orthorhombic BN (space group Fmm2), -3.6% biaxial strain in the (010) plane, other dimensions held by rev-vdW-DF2 (remark: without LO-TO splitting) → highest optical phonon frequency at Γ 1552 cm⁻¹ [experiment: unstrained BN (hexagonal, P63/mmc): highest zone-centre phonon = 1370 cm⁻¹ (Lorentz oscillator parameters from literature infrared data)]
rhombohedral Sb<sub>2</sub>Te<sub>3</sub> (space group R-3m), at 6 GPa by r2SCAN+rVV10 (remark: without LO-TO splitting) → highest optical phonon frequency at Γ 184 cm⁻¹ [experiment: Sb2Te3 (rhombohedral, R-3m) at ambient pressure: highest zone-centre phonon = 165 cm⁻¹ (Raman spectroscopy)]
rock salt TmP by PBEsol (remark: without LO-TO splitting) → highest optical phonon frequency at Γ 250 cm⁻¹
WS2, sheet, +1.6% uniaxial strain in its plane, at right angles to a shortest lattice vector by PET-OMat-S (machine-learned potential) (remark: without LO-TO splitting) → highest optical phonon frequency at Γ 423 cm⁻¹
InN (space group F-43m), -3% biaxial strain in the (001) plane by LDA (remark: without LO-TO splitting) → highest optical phonon frequency at Γ 505 cm⁻¹ [experiment: InN (F-43m): highest zone-centre phonon = 457 cm⁻¹ (film, Raman scattering)]
rhombohedral In<sub>2</sub>Al<sub>3</sub>NP<sub>4</sub> (space group R3m) by GFN1-xTB (tight binding) (remark: without LO-TO splitting) → highest optical phonon frequency at Γ 494 cm⁻¹
Cu2InGaO4 (space group P-3m1), +2.25% shear strain between [1-100] and [0001] by SevenNet-l3i5 (machine-learned potential) (remark: without LO-TO splitting) → highest optical phonon frequency at Γ 692 cm⁻¹
trigonal CdZnTe<sub>2</sub> (space group P3m1) by PBEsol (remark: without LO-TO splitting) → highest optical phonon frequency at Γ 176 cm⁻¹
CoPdSi2 (space group P21/m) by MACE-MPA-0 (machine-learned potential) (remark: without LO-TO splitting) → highest optical phonon frequency at Γ 353 cm⁻¹
ZrS<sub>2</sub>, ultrathin sheet, +1.5% uniaxial strain along a shortest lattice vector, other dimensions held by LDA (remark: without LO-TO splitting) → highest optical phonon frequency at Γ 344 cm⁻¹
La2YAlO6 (space group Amm2) by MACE-MPA-0 (machine-learned potential) (remark: without LO-TO splitting) → highest optical phonon frequency at Γ 698 cm⁻¹
wurtzite AlN, -1.2% uniaxial strain along [0001] by PBEsol (remark: without LO-TO splitting) → highest optical phonon frequency at Γ 723 cm⁻¹ [experiment: AlN (F-43m): highest zone-centre phonon = 646 cm⁻¹ (film, infrared spectroscopic ellipsometry)]
Al6P2NAs3 (space group P31m) by GFN1-xTB (tight binding) (remark: without LO-TO splitting) → highest optical phonon frequency at Γ 459 cm⁻¹
orthorhombic In<sub>2</sub>GaSb<sub>2</sub>As (space group Imm2) by MACE-MPA-0 (machine-learned potential) (remark: without LO-TO splitting) → highest optical phonon frequency at Γ 204 cm⁻¹
trigonal YAl<sub>2</sub>N<sub>3</sub> (space group P-3m1) by LDA (remark: without LO-TO splitting) → highest optical phonon frequency at Γ 727 cm⁻¹
monoclinic In<sub>4</sub>PAs<sub>3</sub> (space group Pc) by GFN1-xTB (tight binding) (remark: without LO-TO splitting) → highest optical phonon frequency at Γ 329 cm⁻¹
LiCdPtSn (space group F-43m), on the lattice of LiMgPtSn by PBEsol (remark: without LO-TO splitting) → highest optical phonon frequency at Γ 322 cm⁻¹
HfSiO4 (space group Cmmm), -1.5% uniaxial strain along [001] by PET-OMat-S (machine-learned potential) (remark: without LO-TO splitting) → highest optical phonon frequency at Γ 837 cm⁻¹ [experiment: unstrained HfSiO4 (I41/amd): highest zone-centre phonon = 1018 cm⁻¹ (Raman spectroscopy)]
wurtzite GaAs (space group P63mc) by PBEsol+D3 (remark: without LO-TO splitting) → highest optical phonon frequency at Γ 273 cm⁻¹ [experiment: GaAs (P63mc): highest zone-centre phonon = 267 cm⁻¹ (nanostructure, Raman scattering at room temperature)]
NaLiTa2Se6 (space group Cmmm) by MACE-MPA-0 (machine-learned potential) (remark: without LO-TO splitting) → highest optical phonon frequency at Γ 221 cm⁻¹
Li2AuPtCd4 (space group R3m) by PET-OMAD-S (machine-learned potential) (remark: without LO-TO splitting) → highest optical phonon frequency at Γ 341 cm⁻¹
monoclinic AlCu<sub>2</sub>InO<sub>4</sub> (space group C2/m) by MACE-MPA-0 (machine-learned potential) (remark: without LO-TO splitting) → highest optical phonon frequency at Γ 654 cm⁻¹
tetragonal In<sub>2</sub>PAs (space group P-4m2) by PBE (remark: without LO-TO splitting) → highest optical phonon frequency at Γ 277 cm⁻¹
hexagonal Li3P (space group P63/mmc), -0.5% biaxial strain in the (11-20) plane by PBE (remark: without LO-TO splitting) → highest optical phonon frequency at Γ 490 cm⁻¹
Pb2SSe (space group P4/mmm), -1% uniaxial strain along [001] by MACE-MPA-0 (machine-learned potential) (remark: without LO-TO splitting) → highest optical phonon frequency at Γ 97 cm⁻¹
orthorhombic SnCaHf<sub>2</sub>O<sub>6</sub> (space group Amm2) by r2SCAN (remark: without LO-TO splitting) → highest optical phonon frequency at Γ 795 cm⁻¹
orthorhombic GaAl<sub>4</sub>P<sub>5</sub> (space group Imm2), at 1 GPa by PBEsol (remark: without LO-TO splitting) → highest optical phonon frequency at Γ 453 cm⁻¹
tetragonal ZnLiAl (space group P4mm) by PBEsol (remark: without LO-TO splitting) → highest optical phonon frequency at Γ 348 cm⁻¹
MgCdZnTe3 (space group P3m1), +0.5% biaxial strain in the (0001) plane by PBE (remark: without LO-TO splitting) → highest optical phonon frequency at Γ 254 cm⁻¹
FePt2Ni5 (space group P4/mmm) by PET-OMat-S (machine-learned potential) (remark: without LO-TO splitting) → highest optical phonon frequency at Γ 246 cm⁻¹
rhombohedral Al<sub>2</sub>AsSb (space group R3m) by PET-OMat-S+D3(BJ) (machine-learned potential) (remark: without LO-TO splitting) → highest optical phonon frequency at Γ 365 cm⁻¹
BiSb (space group R3m) by PBEsol (remark: without LO-TO splitting) → highest optical phonon frequency at Γ 115 cm⁻¹